{"compound": "Cd5Zn2Se3Te4", "space_group": "P1", "system": "neutral Te vacancy (site 1 of 4), 28-atom cell", "method": "optB88-vdW", "calculated maximum gap around the Fermi energy [eV]": 1.022, "calculated energy gap between occupied and unoccupied states [eV]": 1.022}
{"compound": "Sn2CdPbS4", "space_group": "Pm", "system": "Va_{Sn}⁰ defect (3-fold site), supercell size: 32 atoms", "method": "PBEsol0", "remark": "doubtful: the step to a band edge, which was taken from another method's bands, may not hold here", "calculated maximum gap around the Fermi energy [eV]": 1.391, "calculated energy gap between occupied and unoccupied states [eV]": 1.391}
{"compound": "SnAgLa3S7", "space_group": "P6_3", "method": "r2SCAN+D3(BJ)", "calculated maximum gap around the Fermi energy [eV]": 2.395, "calculated energy gap between occupied and unoccupied states [eV]": 2.395}
{"compound": "cadmium gallate", "space_group": "P-42m", "system": "Va_{Cd}⁰ defect, supercell size: 28 atoms", "experimental value": "undoped CdGa2O4 (Fd-3m): band gap = 3.5 eV (powder, diffuse reflectance)", "method": "DSH", "remark": "doubtful", "calculated maximum gap around the Fermi energy [eV]": 3.329}
{"compound": "InLiRb2F6", "space_group": "Fm-3m", "system": "Va_{In}⁰ defect, supercell size: 40 atoms", "method": "HSE06 hybrid DFT", "calculated maximum gap around the Fermi energy [eV]": 7.500, "calculated energy gap between occupied and unoccupied states [eV]": 0.178, "total spin magnetic moment of the cell [μB]": 3, "maximum local spin moment [μB]": 0.430}
{"compound": "Cs2LiMnO4", "space_group": "Cmc21", "system": "Cl substituting for O (site 2 of 3), 1 in 16", "method": "mBEEF", "calculated maximum gap around the Fermi energy [eV]": 1.750, "calculated energy gap between occupied and unoccupied states [eV]": 1.750}
{"compound": "scandium tantalate", "space_group": "Pmn2_1", "system": "F_{O} defect (site 2 of 4), 1-in-16 replacement", "method": "r2SCAN meta-GGA", "calculated maximum gap around the Fermi energy [eV]": 4.604, "calculated energy gap between occupied and unoccupied states [eV]": 0.000}
{"compound": "SnAg2MgSe4", "space_group": "I-4", "system": "Ga_{Sn} defect, 1-in-4 replacement", "method": "HSE06 hybrid DFT", "calculated maximum gap around the Fermi energy [eV]": 1.323, "calculated energy gap between occupied and unoccupied states [eV]": 0.000}